Simulation summary

When rhombohedral In2Tl2Al3Bi7 (#160) is calculated with TM, the density of states within about 0.4 eV of the Fermi level is 0.146 states/eV per atom.
When SrCaY4O8 (F-43m) is calculated with r²SCAN, the energy of formation is -3.67 eV per atom.
When Mg3CdHgSeTe4 (Cm) is calculated with GGA-PBEsol, the lattice constant a is 23.48 Å, the lattice constant b is 4.527 Å, the lattice constant c is 6.317 Å, the density is 5.008 g/cm³, the mean distance to the nearest neighbour is 2.711 Å and the β of the conventional cell is 105.6 °.
When PS (C2/c) (at 3 GPa) is calculated with r2SCAN+D3(BJ), the volume is 19.9 Å³ per atom.
When cubic Pd3In7 (#229) (+1.2% uniaxial strain parallel to [001]) is calculated with MACE-MPA-0 (machine-learned potential), the volume is 22.3 Å³ per atom.
We ran r²SCAN on trigonal ThCu2P2 (#164) and found that its energy of formation is -0.88 eV per atom.
We ran vdW-DF-cx on Ca2NbN3 (C2/c) (-3% biaxial strain in the (010) plane) and found that its calculated band gap is 2.07 eV.
When cubic CsGa6 (#221) is calculated with vdW-DF2, the lowest optical phonon at the zone centre (negative if imaginary) is -48.12 cm⁻¹.
We ran GGA-PBEsol on tetragonal Tm2PdPtSb2 (#115) (remark: doubtful: the average over energy may be far from the value at the Fermi level itself, and can even change the other way) and found that its density of states within about 0.2 eV of the Fermi level is 3.244 states/eV per atom.
When cubic antiperovskite Ca3SnO (pressure: 2 GPa) is calculated with mBEEF, the calculated smallest direct gap is 0.234 eV.
When tetragonal strontium cobalt tungstate (Sr2CoWO6) (#87) is calculated with r²SCAN, the density is 6.878 g/cm³, the mean distance to the nearest neighbour is 2.074 Å, the lattice constant a is 5.510 Å, the lattice constant c is 8.176 Å and the mean distance from the Co site to its 4 nearest neighbours is 2.024 Å. Experiment gives it a = 5.582, c = 7.982 Å (powder XRD).
When BaCr2O5 (Pmmn) (+4.5% uniaxial strain along [001], other dimensions held) is calculated with HSE06 (remark: doubtful: the result may have an error that comes from the set-up or the analysis), the largest spin moment on one atom is 1.646 μB.
When TaCu2Al5 (I4/mmm) is calculated with GGA-PBEsol, the volume is 14.3 Å³ per atom.
We ran r²SCAN on trigonal Ga2B6N5P3 (#156) and found that its density is 4.002 g/cm³, its mean distance to the nearest neighbour is 1.718 Å, its lattice constant a is 2.976 Å, its lattice constant c is 19.88 Å and its mean distance from the Ga site to its first shell of neighbours is 1.887 Å.
We ran MACE-MPA-0 (machine-learned potential) on monoclinic Co4PdFe (#8) and found that its volume is 12.0 Å³ per atom.
When B2 iron monosilicide ((111)-plane biaxial strain: +1.5%) is calculated with r²SCAN (remark: doubtful: the k-mesh, or the interpolation on it, may be too coarse), the density of states within about 0.2 eV of the Fermi level is 0.262 states/eV per atom and the mean Fermi velocity is 1.474 10⁵ m/s.
We ran r²SCAN on cubic CuVO3 (#204) ((111)-plane biaxial strain: +1.6%) (remark: doubtful: two programs disagree under PBEsol) and found that its reflectance at 589 nm is 28.66 % and its extinction coefficient at 589 nm is 1.473.
We ran HSE06 on orthorhombic Mg4Sn3S7 (#44) (remark: doubtful: it includes the strain energy of another functional's geometry) and found that its energy of formation is -0.99 eV per atom.
We ran HSE06+D3(BJ) on orthorhombic antimony trisulfide (biaxially strained by +1.5% in the (100) plane, cell otherwise fixed) and found that its calculated smallest direct gap is 1.970 eV. In experiments on unstrained Sb2S3 (Pnma), the smallest direct gap is 1.72 eV (single crystal, optical absorption).
We ran rev-vdW-DF2 on trigonal NbTi2SSe5 (#156) ((0001)-plane biaxial strain: +3%) and found that its density of states within about 0.2 eV of the Fermi level is 0.491 states/eV per atom, its energy relative to the unstrained cell is 15.67 meV/atom and its mean in-plane stress, positive in tension is 3.809 GPa.
We ran r2SCAN-L on rhombohedral Ga2SSe2 (#160) and found that its density of states within about 0.2 eV of the Fermi level is 0.190 states/eV per atom.
We ran HSE06 on rhombohedral LaAlRu2O6 (#146) and found that its calculated band gap is 1.41 eV.
We ran r²SCAN on cubic NbCoNiAl (#215) (remark: doubtful) and found that its net moment is 0.38 μB per atom.
We ran GGA-PBEsol on tetragonal Ba4CuAuBi2 (#123) and found that its energy of formation is -0.66 eV per atom.